Computed values

| Crystal | Symmetry | Case | observed | Method | Remark | Result |
|---|---|---|---|---|---|---|
| CuMg2InTe4 | I-42m | - | - | an optimally tuned hybrid (PBE-based) | - | tuned short-range Fock exchange fraction α 34.4 %; spread Ω of the Wannier function used in the optimal tuning 7.70 Å² |
| BCTSe (BaCu2SnSe4) | Ama2, no. 40 | - | band gap = 1.72 eV (powder), band gap = 1.8 eV | HSE06 hybrid DFT | - | theoretical direct band gap 1.56 eV; theoretical E_gap with SO coupling 1.49 eV |
| CeNiTeO6 | P4_2nm, no. 102 | - | - | r2SCAN+U | - | Wulff shape flatness 1; Wulff-shape surface energy Σγ_hkl A_hkl/ΣA_hkl 1.09 J/m2 |
| Ga2GeTe | I-42d | (110) surface | - | the study of adsorption in HSE06+D4 (starting from r2SCAN's structures) | - | adsorption energy ΔE_H calculated with HSE06+D4 0.12 eV |
| Rb2Pd(IO3)6 | R-3 | - | - | r2SCAN meta-GGA | - | mass density 5.09 g/cc; E_hull (compound itself excluded from the hull) -37 meV per atom; atomization energy per atom 2.95 eV/atom |
| Ca3Pd2Sn2 | Pbcm | - | - | HSE06 hybrid DFT | - | theoretical bandgap 0.00 eV |
| MgZn3O4 | Pmn2_1, no. 31 | - | - | HSE06 with spin-orbit coupling where it matters, at 300 K | - | HSE06 electron DOS mass 0.29 m0 |
| Fe5Ga | Cmmm, no. 65 | (021) surface plane | - | r2SCAN meta-GGA | - | E_surf 2.25 J/m2 |
| Cu2FeO4 | Imma, no. 74 | - | - | r2SCAN+U | - | V/N 10.2 Å³ per atom |
| Ca2BiF2 | I4/mmm, no. 139 | (103) surface plane | - | r2SCAN meta-GGA | - | WF 3.26 eV |
| YSc3O6 | Ia-3 | - | - | G0W0@r2SCAN | - | theoretical E_g^G₀W₀ 6.26 eV |
| ZnAl2GeN4 | Pmn2_1, no. 31 | (010) surface plane | - | r2SCAN meta-GGA | - | ionization potential 5.47 eV |
| K6CdTe4 | P6_3mc, no. 186 | - | - | DD-RSH-CAM with spin-orbit coupling | - | theoretical lowest direct band-to-band transition energy minus band gap in DD-RSH-CAM 0.00 eV |
| La2C2Se | C2/c | - | - | r2SCAN meta-GGA | - | V/N 21.9 Å³ per atom |
| SnGe7 | P-43m, no. 215 | Co(i) defect | - | r2SCAN meta-GGA | - | binding energy E_b of one inserted Co atom -2.08 eV; ΔV_rel(Co_i) 10.7 Å³; change in total magnetic moment of the cell on adding one Co atom 1.2 μ_B |
| RbPO2NH | R-3, no. 148 | - | - | r2SCAN meta-GGA | - | B_0 33 GPa |
| Zn2FeCr3O8 | R-3m | (11-23) surface | - | r2SCAN meta-GGA | may be polar | E_surf 1.73 J/m2 |
| M-type lutetium orthotantalate | C2/c, no. 15 | (010) surface plane | - | r2SCAN meta-GGA | - | ionization potential 8.03 eV |
| AlB2-type HfB2 | P6/mmm | - | volume = 9.90 Å³/atom (diffraction) | r2SCAN+rVV10 | - | V/N 9.8 Å³ per atom |
| chalcopyrite BeSiAs2 | I-42d, no. 122 | - | - | G0W0@r2SCAN | - | theoretical E_g^G₀W₀ 1.91 eV |
| Nb3CP | Cmcm | - | - | r2SCAN meta-GGA | - | shear elastic modulus 116 GPa; E-modulus 300 GPa |
| SrTiSi2O7 | Cmcm, no. 63 | - | - | r2SCAN+rVV10, with faces that a learned potential relaxed and DFT didn't | - | formation energy of a 5 nm nanoparticle from MLIP-relaxed slabs (no DFT relaxation) -3.159 eV/atom |
| CsLa2CuSe4 | Cmcm, no. 63 | - | - | r2SCAN+rVV10 | - | formation energy -1.83 eV/atom |
| BiMg2O2(AsO4) | Cmcm, no. 63 | - | - | HSE06 hybrid DFT | - | formation energy -1.94 eV/atom |